Computed values

formula & symmetry & system & method & remark & result & observed \\
\hline
La4Pd4Zn3Sn & Pm, no. 6 & - & r2SCAN & - & electronic density of states near the Fermi level (within about 0.4 eV) 0.526 states/eV per atom; G_Hill 20.09 GPa; modulus of elasticity (Hill average) 55.58 GPa; enthalpy of mixing ΔH_mix from the Pnma end members LaPdZn and LaPdSn 5.894 meV atom⁻¹; Voigt-Reuss-Hill Poisson ratio ν_VRH 0.383; longitudinal sound velocity vl (polycrystalline) 3.626 km s⁻¹ & - \\
CoNiInSb & Pmma, no. 51 & neutral Co-on-In antisite, 32-atom host supercell & HSE06 & - & electronic density of states near the Fermi level (within about 0.4 eV) 0.340 states/eV per atom; spin polarisation in the vicinity of the Fermi level 1.10 %; total spin magnetic moment of the cell 12.98 Bohr magnetons; largest on-site spin moment 2.106 Bohr magnetons & - \\
Hf4ZrSTe9 & - & neutral Hf vacancy (site 2 of 4) in a sheet, 30-atom cell & PBEsol & - & electron work function 5.03 eV & - \\
HfMoGa6 & P4/mmm, no. 123 & neutral Mo vacancy, 32-atom cell, μi = μi(pure element) & HSE06 & doubtful: it includes the strain energy of another functional's geometry & formation energy E_f 0.27 eV & - \\
NbPd2Al3 & P4/mmm, no. 123 & Hf atom occupying a Nb lattice site, site fraction 1/4 & r2SCAN & - & substitution energy -0.22 eV & - \\
La8Ag2Al & C2/m, no. 12 & - & HSE06 & - & electronic density of states near the Fermi level (within about 0.4 eV) 0.811 states/eV per atom & - \\
delafossite PdCoO2 & R-3m & Ga substituting for Pd, 1 in 7 & r2SCAN & - & unit-cell parameter a 2.816 Å; lattice parameter c 17.85 Å; average nearest-neighbor distance at the 2-coordinate dopant site 2.006 Å; relative change in mean atomic volume -0.123 % & - \\
V2W5(001) slab & C2/m, no. 12 & t_film = 6.9 Å & r2SCAN+SOC & - & electron work function 3.94 eV & - \\
Y2Sc2In2O & I4/mmm, no. 139 & - & SCAN & doubtful: it includes the strain energy of another functional's geometry & formation energy per atom -1.46 eV atom⁻¹ & - \\
Sr2Pd4ZnP3 & P-4m2, no. 115 & Cd atom occupying a Pd lattice site (site 1 of 3), site fraction 1/16 & PBEsol & - & substitution energy 0.91 eV & - \\
KNa2P & - & (110) film, about 8 Å thick (on the ordered crystal's own axes) & HSE06 & - & electron affinity (EA) 2.63 eV & - \\
TiC2O6 & P21/c & - & DD-RSH-CAM & - & calculated largest Eg near the Fermi energy 5.457 eV; calculated energy gap between occupied and unoccupied states 5.457 eV & - \\
Hf2WTiO8 & C2, no. 5 & neutral Hf vacancy, 36-atom cell, μi = μi(pure element) & r2SCAN+D3(BJ) & doubtful: it includes the strain energy of another functional's geometry & formation energy E_f 3.97 eV & - \\
ZrIrAs(11-20) slab & P-6m2, no. 187 & t_film = 8.7 Å & r2SCAN & - & electron work function 4.05 eV & - \\
HMnCl3 & P-1, no. 2 & 2D form, 2 monolayers & HSE06 & not the ground state & electron affinity (EA) 2.80 eV & - \\
BaPdS2 & - & (110)-oriented film, thickness ≈ 11 Å, Ca substituted for the outermost Ba & HSE06 & - & ionization potential (IP) 5.09 eV & - \\
LaAuS2 & Pc & As substituting for S (next to 2 Au), 1 in 16 & PBEsol & doubtful: this method may have relaxed the cell to another structure than the given one & substitution energy 1.68 eV & - \\
Zn5SeTe4 & I-4m2 & (100) surface, 4.2 Å film & HSE06 & - & surface energy per unit area 0.22 J m⁻² & - \\
Al & R-3m & - & PET-OMat-S (machine-learned potential) & - & V/N 16.5 Å³/atom & Al (Fm-3m): volume 16.41 Å³/atom (diffraction) \\
Si2CGe & Pmm2, no. 25 & neutral Ge vacancy (site 3 of 3), 48-atom host supercell & r2SCAN+SOC & - & electronic density of states near the Fermi level (within about 0.4 eV) 0.113 states/eV per atom & - \\
LaNi2Al5(010) slab & Immm, no. 71 & t_film = 17.5 Å & HSE06 & - & electron work function 4.02 eV & - \\
DyNiIn2 & Cmcm, no. 63 & - & PBEsol & - & magnetic moment 1.20 Bohr magnetons per atom & - \\
Ca2Ni3O8 & C2/m & - & SevenNet-0 (machine-learned potential) & - & V/N 11.5 Å³/atom & - \\
RhCo6Pt & P4/mmm, no. 123 & neutral Co vacancy (next to 8 Co, 2 Pt and 2 Rh), 32-atom host supercell & PBEsol & - & electronic density of states near the Fermi level (within about 0.4 eV) 1.286 states/eV per atom; spin polarisation in the vicinity of the Fermi level -45.68 %; total spin magnetic moment of the cell 43.86 Bohr magnetons; largest on-site spin moment 1.819 Bohr magnetons & - \\
HfRh6Ge3P & P-6m2, no. 187 & neutral H interstitial, 33-atom cell, μi = μi(pure element) & PET-OMAD-S (machine-learned potential) & - & formation energy E_f 0.39 eV & - \\
Sc4Ir3(0001) slab & R-3m, no. 166 & t_film = 14.6 Å & mBEEF & - & electron work function 2.94 eV & - \\
V2WSi6(001) slab & C222, no. 21 & t_film = 19.1 Å & HSE06 & doubtful: it includes the strain energy of another functional's geometry & surface energy per unit area 2.39 J m⁻² & - \\
Ba2N6BrCl & Pm, no. 6 & - & r2SCAN & - & V/N 20.1 Å³/atom & - \\
HfZr5P6 & C2/m & - & AM05 & - & electronic density of states near the Fermi level (within about 0.4 eV) 0.506 states/eV per atom & - \\
MgGdIn & P-62m, no. 189 & neutral In vacancy (next to 3 Gd and 6 Mg), 27-atom cell, μi = μi(pure element) & MACE-MPA-0 (machine-learned potential) & - & formation energy E_f 2.06 eV & - \\
Cd2HgTe3(010) slab & Imm2, no. 44 & t_film = 13.8 Å & r2SCAN+D3(BJ)-ATM & - & surface energy per unit area 0.35 J m⁻² & - \\
Cs2MgI4(100) slab & I4/mmm, no. 139 & t_film = 8.7 Å & PBEsol+D3 & doubtful: it includes the strain energy of another functional's geometry & surface energy per unit area 0.26 J m⁻² & - \\